Calculated properties

Measurements on PbS (Fm-3m) find a volume of 26.15 Å³/atom (diffraction). At the r2SCAN level, galena (PbS) (Fm-3m) shows a V/N of 26.6 Å³/atom. At the r2SCAN+rVV10 level, Zr2SeS2 (#70) shows a V/N of 21.2 Å³/atom. According to r2SCAN+D4, Ga2SeS (Pnma) has a V/N of 23.3 Å³/atom. According to r2SCAN+U, Ti2VO5 (#63) has a V/N of 11.6 Å³/atom. According to r2SCAN, Mn11Sb8 (#62) has a V/N of 19.9 Å³/atom. At the r2SCAN+U level, TiV3O9 (#9) shows a V/N of 15.4 Å³/atom. According to r2SCAN+rVV10, Hf2SiSe2 (R-3m) has a V/N of 22.4 Å³/atom. According to r2SCAN+rVV10, Cu2HgGeTe2Se2 (C2) has a V/N of 25.4 Å³/atom.